{"compound": "intermetallic Y₅Sn₃", "space_group": "P6₃/mcm", "method": "HSE", "lattice constant a [Å]": 8.942, "lattice constant c [Å]": 6.581, "observed": "a = 8.902, c = 6.536 Å (hexagonal, hP16)"}
{"compound": "α-PdSn₂", "method": "HSE", "lattice constant a [Å]": 6.500, "lattice constant c [Å]": 24.665, "observed": "a = 6.491, c = 24.353 Å (diffraction)"}
{"compound": "Ba3V4O13", "space_group": "C2/c", "method": "B3LYP", "remark": "it relaxed far from the starting structure", "electronic permittivity": 3.09}
{"compound": "Ni3V2O8", "space_group": "Cmce", "method": "PBE+D3", "remark": "D3 may have made this false", "volume [Å³/atom]": 10.6, "observed": "volume = 10.74 Å³/atom (diffraction)"}
{"compound": "calcium aluminum tungsten oxide (Ca₄Al₆WO₁₆)", "space_group": "I-43m", "method": "r²SCAN+rVV10", "cohesive energy [eV per atom]": 6.35}
{"compound": "indium nitride", "method": "HSEsol", "volume [Å³/atom]": 15.1, "observed": "volume = 15.39 Å³/atom (diffraction)"}
{"compound": "intermetallic LuAu₂", "space_group": "I4/mmm", "method": "GGA-PBEsol", "lattice constant a [Å]": 3.618, "lattice constant c [Å]": 8.852, "observed": "a = 3.623, c = 8.875 Å (MoSi2 type)"}
{"compound": "chalcopyrite silver aluminum telluride", "method": "r²SCAN+rVV10, corrected for spin-orbit coupling", "theoretical band gap [eV]": 1.55, "observed": "band gap = 2.27 eV (chalcopyrite, 300 K)"}
{"compound": "intermetallic Ni₂TiSn", "space_group": "Fm-3m", "method": "r²SCAN+rVV10", "net magnetic moment [μB/atom]": 0.00}
{"compound": "Sr2AlNbO6", "space_group": "Fm-3m", "method": "revPBE+D3", "volume [Å³/atom]": 11.9}
{"compound": "cobalt monophosphide", "space_group": "Pnma", "method": "HSE06+D3", "net magnetic moment [μB/atom]": 0.16}
{"compound": "YVO4", "space_group": "I41/amd", "method": "r²SCAN+D4", "theoretical least direct gap [eV]": 3.35, "observed": "band gap = 3.8 eV (zircon, single crystal, optical absorption and reflectance)"}
{"compound": "skutterudite cobalt triphosphide", "method": "MS2", "lattice constant a [Å]": 7.699, "observed": "a = 7.707 Å (skutterudite, 298 K)"}
{"compound": "nitinol austenite", "method": "r²SCANh", "elastic constant C33 [GPa]": 236, "elastic constant C44 [GPa]": 107, "elastic constant C66 [GPa]": 107, "observed": "C44 = 40 GPa (B2)"}
{"compound": "InGaO₃ II", "method": "r²SCAN", "formation energy [eV/atom]": -1.96}
{"compound": "Nb₃Se₅Cl₇", "space_group": "P2₁/m", "method": "rVV10", "volume [Å³/atom]": 25.2, "observed": "volume = 24.81 Å³/atom (diffraction)"}
{"compound": "scheelite-type strontium tungstate", "method": "HSE06+D3", "lattice constant a [Å]": 5.391, "lattice constant c [Å]": 11.802, "observed": "a = 5.408, c = 11.932 Å (scheelite)"}
{"compound": "zinc oxide", "method": "optB88-vdW", "volume [Å³/atom]": 12.2, "observed": "volume = 11.90 Å³/atom (293 K, diffraction)"}
{"compound": "lithium azide", "space_group": "C2/m", "method": "optB88-vdW", "elastic constant C33 [GPa]": 148, "elastic constant C44 [GPa]": 1.8, "elastic constant C66 [GPa]": 21.7}
{"compound": "Bi₃(TeO₆)(BO₃)", "space_group": "P6₃", "method": "vdW-DF2", "volume [Å³/atom]": 15.2, "observed": "volume = 13.97 Å³/atom (293 K, diffraction)"}
{"compound": "CsCl-type cesium iodide", "space_group": "Pm-3m", "method": "B3LYP", "volume [Å³/atom]": 54.2, "observed": "volume = 47.62 Å³/atom (diffraction)"}
{"compound": "tetragonal scheelite bismuth vanadate", "method": "LAK", "formation energy [eV/atom]": -2.16}
{"compound": "intermetallic VAu₂", "space_group": "Cmcm", "method": "RPBE", "volume [Å³/atom]": 17.3, "observed": "volume = 15.93 Å³/atom (diffraction)"}
{"compound": "gadolinium silicide (Gd₅Si₃)", "space_group": "P6₃/mcm", "method": "DFT-LDA", "spin moment of Gd [μB]": 7.05}
{"compound": "Bi7O5F11", "space_group": "C2", "method": "r²SCAN+rVV10", "volume [Å³/atom]": 14.6, "observed": "volume = 14.85 Å³/atom (293 K, diffraction)"}
{"compound": "NbI5", "space_group": "P-1", "method": "vdW-DF-cx", "theoretical least direct gap [eV]": 0.73}
{"compound": "alpha-molybdenum disilicide", "method": "HSE", "bulk modulus [GPa]": 230, "observed": "bulk modulus = 188.7 GPa (tetragonal, 298 K, sample density 5.966 g/cm3, about 95% dense)"}
{"compound": "beryllium", "space_group": "P6₃/mmc", "method": "HSE06+D3", "volume [Å³/atom]": 7.4, "observed": "volume = 8.11 Å³/atom (diffraction)"}
{"compound": "titanium nitride", "method": "revPBE+D3", "bulk modulus [GPa]": 304, "observed": "bulk modulus = 325 GPa (cubic)"}
{"compound": "herzenbergite (tin monosulfide)", "method": "revPBE+D3", "formation energy [eV/atom]": -0.55, "observed": "formation enthalpy = -100 kJ/mol (298 K)"}
{"compound": "brucite Mg(OH)2", "space_group": "P-3m1", "method": "PET-OMat (a learned potential that was trained on PBE), at its own relaxed structure and not DFT's", "formation energy [eV/atom]": -1.73, "observed": "formation enthalpy = -924.66 kJ/mol (298 K)"}
{"compound": "FeB-type YPt", "method": "r²SCAN+D4", "lattice constant a [Å]": 7.042, "lattice constant b [Å]": 4.485, "lattice constant c [Å]": 5.537}